Simulation summary

At the PET-OMAD-S (machine-learned potential) level, Ge3Si5 in Cm (uniaxial [100] strain of +1%) shows a cell volume per atom of 21 Å3/atom.

At the PBE+D4 level, Ba4As3 in I-43d shows a cell volume per atom of 36 Å3/atom.

According to PET-OMat-S (machine-learned potential), NaCl-type AgCl (ε_biax = +2% in the (001) plane) has a cell volume per atom of 22 Å3/atom. As measured, unstrained AgCl (Fm-3m) has a volume of 21.33 Å³/atom (diffraction).

According to AM05, hcp Nb in P6_3/mmc has a cell volume per atom of 18 Å3/atom. Experimentally, Nb (Im-3m) has a volume of 18.07 Å³/atom (diffraction).

According to PET-MAD-S 1.6 (machine-learned potential), zinc-blende RuN has a cell volume per atom of 12 Å3/atom.

At the PET-OMAD-S (machine-learned potential) level, Al2NiCo in P4/mmm shows a cell volume per atom of 11 Å3/atom.

According to PBE, Li3Al2Bi2 in C2/m has a cell volume per atom of 24 Å3/atom.

According to PBE+U, CsK3V2F12 in P-4m2 has a cell volume per atom of 18 Å3/atom.

At the PET-OMat-S (machine-learned potential) level, GaAl2P3 in Imm2 shows a cell volume per atom of 21 Å3/atom.

According to PBEsol, Sn2Ag3Pd3 in Pm has a cell volume per atom of 18 Å3/atom.

At the optB88-vdW level, ZrPb2GeN4 in Cm shows a cell volume per atom of 17 Å3/atom.

According to vdW-DF-cx, Ni7Co2Fe2Cu in P-4m2 has a cell volume per atom of 11 Å3/atom.

According to SevenNet-l3i5 (machine-learned potential), In3PAs2 in P3m1 (ε_biax = +1.5% in the (0001) plane) has a cell volume per atom of 29 Å3/atom.

At the PBE level, TaBiPb2O6 in P4/mmm shows a cell volume per atom of 16 Å3/atom.

According to rVV10, hexagonal GeSb4Te7 in P-3m1 (ε_biax = -0.8% in the (0001) plane) has a cell volume per atom of 33 Å3/atom.

At the r2SCAN+D3(BJ) level, AlBe in P-6m2 (under an applied pressure of 8 GPa) shows a cell volume per atom of 12 Å3/atom.

At the PET-OMat-S (machine-learned potential) level, Al2Ru in I4/mmm (under an applied pressure of 20 GPa) shows a cell volume per atom of 13 Å3/atom.

According to MACE-MPA-0 (machine-learned potential), LiNO3 in R-3c has a cell volume per atom of 10 Å3/atom.

At the revPBE level, InGaO3 in R3c shows a cell volume per atom of 12 Å3/atom. Experimentally, InGaO3 (P63/mmc) has a volume of 11.42 Å³/atom (diffraction).

According to PBE, ZnCdMg2O4 in R3m has a cell volume per atom of 11 Å3/atom.

According to SevenNet-0 (machine-learned potential), CoTa2 in I4/mcm has a cell volume per atom of 16 Å3/atom. Experimentally, it has a volume of 15.49 Å³/atom (diffraction).

According to PET-OMAD-S (machine-learned potential), AlYN2 in R3m has a cell volume per atom of 14 Å3/atom.

According to MACE-MPA-0 (machine-learned potential), LaNd in R-3m (ε_biax = -0.75% in the (0001) plane) has a cell volume per atom of 36 Å3/atom.

At the PBEsol level, InScAlN3 in C2/m (C2 chemical order, 57% hetero-pairs) shows a cell volume per atom of 11 Å3/atom.